DFT results

Formula  Space group  System  experiment  Functional  Remark  Result
cubic perovskite LaFeO3  -  at p = 2.5 GPa  LaFeO3 (orthorhombic perovskite, Pnma) at ambient pressure: saturation moment per atom 0.0088 μB (single crystal, in a saturating field, weak ferromagnetic moment of canted antiferromagnet, bulk)  PBEsol+U  doubtful  magnetic moment per atom 1.00 μ_B/atom
VPtSe2Te2  P2/m  -  -  PET-OMat-S (machine-learned potential)  doubtful: it includes the strain energy of another functional's geometry  formation enthalpy -0.35 eV atom⁻¹
Ga3SbN4  P-43m  -  -  PBE  -  minimum optical phonon frequency ω_min at the Γ point (imaginary modes negative) 103.4 cm⁻¹
BiTeCl  -  2D form, uniaxially strained by +1.6% along a shortest lattice vector  -  PBEsol  doubtful  electron affinity 4.18 eV
HfMoN2  P-6m2  (0001) biaxial strain, ε = +2%  -  PBE  -  out-of-plane strain normal to (0001) -1.582 %
In2Te3  R-3m  at 4.5 GPa  -  PBE+D3(BJ)  -  B_0 67 GPa
GaSb-I  -  +2% uniaxial deformation along [001]  -  PBE  -  cell volume per atom 30.2 Å^3/atom
Fe5B2P  I4/mcm  +4.5% biaxial strain in the (001) plane  -  LAK  -  calculated electronic band gap 0.00 eV
ZrTi2TaVN5  Imm2  -4.5% uniaxial deformation along [001]  -  LDA  -  magnetic moment per atom 0.00 μ_B/atom
NaScMn4As4  C2/m  (010) biaxial strain, ε = +2%  -  PBE  -  magnetic moment per atom 0.77 μ_B/atom
Hf3V2CN4  R-3m  -  -  PET-OMat-S (machine-learned potential)  -  G_Hill 136.8 GPa; isotropic Young's modulus in the Voigt–Reuss–Hill (VRH) scheme 344.9 GPa; C11 420.2 GPa; C12 151.8 GPa; C13 150.0 GPa; C33 417.6 GPa
HfC  P63/mmc  -  -  PBEsol  doubtful: it includes the strain energy of another functional's geometry  energy per atom referenced to form 1 in space group P63mc -322.6 meV atom⁻¹
L12 ScAl3  Pm-3m  -  -  PET-MAD-S 1.6 (machine-learned potential)  -  cell volume per atom 17.2 Å^3/atom
Ta2V3MoC6  P3m1  -  -  PET-OMAD-S (machine-learned potential)  -  G_Hill 167.9 GPa; isotropic Young's modulus in the Voigt–Reuss–Hill (VRH) scheme 424.7 GPa; C11 517.6 GPa; C12 177.8 GPa; C13 212.2 GPa; C33 471.3 GPa
Bi3GaSe3Te3  -  2D form  -  WC  doubtful  VBM depth below vacuum 5.50 eV
Li7Sn2  Cmmm  -  volume 17.84 Å³/atom (diffraction)  AM05  -  cell volume per atom 17.6 Å^3/atom